Computed values

1. MoF5 (C2/m): RPBE (remark: it relaxed far from the starting structure) lattice constant a 11.274 Å, lattice constant b 14.897 Å, lattice constant c 6.349 Å, cell angle β 81.33 degrees; vs measured: a = 9.65, b = 14.245, c = 5.31 Å (293 K, powder XRD, on the paper's own axes)
2. hcp Re (P63/mmc): optB88-vdW bulk modulus 362 GPa; vs measured: bulk modulus 360 GPa (298 K)
3. kagome Fe3Sn2 (R-3m): hybrid DFT (HSE06) volume 17.4 Å³/atom
4. K2NiF4-type strontium orthotitanate: SCAN lattice constant a 3.876 Å, lattice constant c 12.569 Å; vs measured: a = 3.884, c = 12.6 Å (K2MgF4 type)